Computed values

MgAl2CGe (P3m1), +2.4% uniaxial strain along [0001]; WC; density of states within about 0.2 eV of the Fermi energy 0.192 states/eV per atom
NaSrP (P-62m); DFT-PBE; minimum optical phonon frequency ω_min at the Γ point (imaginary modes negative) 86.08 cm-1
arsenopyrite iron sulfarsenide; RPBE (remark: doubtful); electron effective mass m* 2.56 m₀
tetragonal MgSnO2 (magnesium tin oxide) (P4mm), P = 6 GPa; PBE+D3(BJ); atomic volume 15 Å^3/atom
CaHfPt2 (Amm2); PET-OMAD-S (machine-learned potential) (remark: without LO-TO splitting); highest phonon wavenumber at q = 0 (without LO–TO splitting) 251 cm-1
trigonal PbAs2O6 (P-31m); DFT-HSE06; computed minimum direct band gap 4.099 eV
rhombohedral Hf2Ti2CN3 (R3m); PET-OMAD-S (machine-learned potential); K0 252 GPa
tetragonal ordered Hf0.25Zr0.75S2 (P-42m), P = 3 GPa; DFT-PBE; lattice parameter a 6.216 Å; length of lattice vector c 6.221 Å; D_calc 4.896 g cm⁻³; average nearest-neighbor distance ⟨dNN⟩ 2.528 Å; shortest center-to-vertex distance in the S coordination polyhedron 2.447 Å; maximum first-shell bond length around sulfur 2.591 Å
orthorhombic ordered Mg0.25Cd0.25Zn0.5O (Amm2); PBE+D4; formation energy from the elements -1.6 eV/atom
LaSO (Cmce), -0.75% biaxial strain in the (001) plane; HSE06@PBE; computed minimum direct band gap 3.159 eV
baddeleyite-type TiO2 (P21/c), +3% biaxial strain in the (100) plane, other dimensions held; DFT-PBE (remark: doubtful: it includes the strain energy of another functional's geometry); total energy per atom referenced to zero strain -5.797 meV per atom
trigonal silicon carbide (SiC) (P3m1), -3% (10-10) biaxial strain; GFN1-xTB (tight binding); electron effective mass m* 0.60 m₀ [lab value: unstrained SiC (α, wurtzite, P63mc): electron mass 0.6 m_e]
trigonal VMoSTe3 (P3m1), lattice fixed to that of WMoSTe3; DFT-PBE; net magnetic moment μ 0.2 μB/atom
Cd3PAs (Cmme); PET-MAD-S 1.6 (machine-learned potential); K0 57 GPa
hexagonal SnSSe (P63mc), -0.75% (0001) biaxial strain; PBE+D3(BJ); minimum optical phonon frequency ω_min at the Γ point (imaginary modes negative) 24.35 cm-1
orthorhombic Sr2YFe4O8 (strontium yttrium iron oxide) (Cmmm); DFT-r2SCAN; net magnetic moment μ 0.1 μB/atom
Sc2TiSiO7 (Cm), +0.5% uniaxial strain along [100]; MACE-MPA-0 (machine-learned potential); total energy per atom referenced to zero strain 0.197 meV per atom; stress along the uniaxial loading direction (positive for tension) 0.998 GPa
tetragonal Sr2Fe2OS2F2 (I4/mmm), under uniaxial strain of +2% in the [100] direction, other dimensions fixed; revTPSS; net magnetic moment μ 0.9 μB/atom
orthorhombic In3PAs2 (Imm2); r2SCAN+rVV10; atomic volume 27 Å^3/atom
monoclinic AgLi7O4 (silver lithium oxide) (Cm); SevenNet-0 (machine-learned potential); Hill-averaged shear modulus GH 36.66 GPa; polycrystalline Young's modulus (Hill) 92.50 GPa; Poisson's ratio νH in the Hill approximation 0.262; longitudinal wave velocity of the polycrystalline aggregate 6.002 km s⁻¹; transverse sound velocity vt of the polycrystalline aggregate 3.410 km s⁻¹; θD^el 529.7 K
SrPtZnGa (R3m); PET-OMAD-S (machine-learned potential); atomic volume 22 Å^3/atom
cubic W2CoSi (tungsten cobalt silicide) (F-43m); DFT-PBE; D_calc 13.55 g cm⁻³; average nearest-neighbor distance ⟨dNN⟩ 2.625 Å; lattice parameter a 6.063 Å; mean distance between the tungsten site and the 8 closest atoms 2.625 Å
Si5CGe4 (R3m), +2% uniaxial strain along [0001], other dimensions held; DFT-PBEsol; density of states within about 0.2 eV of the Fermi energy 0.102 states/eV per atom; total energy per atom referenced to zero strain 4.779 meV per atom; stress along the uniaxial loading direction (positive for tension) 4.012 GPa
tetragonal SrPbZr2O6 (strontium lead zirconium oxide) (P4/mmm); optB88-vdW (remark: doubtful: it includes the strain energy of another functional's geometry); formation energy from the elements -3.2 eV/atom
HfZrTi2O8 (Cm), -1% uniaxial strain along [010]; DFT-r2SCAN; static relative permittivity 19
t-tellurium; PBE+D3; stiffness matrix element C44 44.92 GPa; Poisson's ratio νH in the Hill approximation 0.244; longitudinal wave velocity of the polycrystalline aggregate 3.258 km s⁻¹; transverse sound velocity vt of the polycrystalline aggregate 1.896 km s⁻¹; θD^el 193.3 K [lab value: C44 31.2 GPa (trigonal, single crystal), Poisson's ratio 0.33 (hexagonal), longitudinal speed of sound 2610 m/s (hexagonal, 293 K), transverse speed of sound 1.41 km/s (polycrystal, 98% dense, ultrasonic pulse-echo), Debye temperature 153 K (low temperature limit)]
tetragonal ordered Hf0.5Zr0.5N (P4/mmm); DFT-PBEsol; density of states within about 0.2 eV of the Fermi energy 0.297 states/eV per atom
monoclinic SnGeC3 (Cm); PET-OMat-S (machine-learned potential); atomic volume 12 Å^3/atom
orthorhombic CaZnCd2F8 (calcium zinc cadmium fluoride) (Immm); DFT-PBE; electron effective mass m* 0.49 m₀
orthorhombic Sr-Hf compound SrHf7 (Pmm2), +0.75% (001) biaxial strain; DFT-PBEsol; atomic volume 23 Å^3/atom
HfTiN2 (C2/m), +2.4% biaxial strain in the (001) plane, other dimensions held; DFT-PBE; computed band gap 0.0 eV
SiGe3 (P-4m2), -3% biaxial strain in the (001) plane, other dimensions held; DFT-PBE (remark: doubtful: it includes the strain energy of another functional's geometry); total energy per atom referenced to zero strain 63.09 meV per atom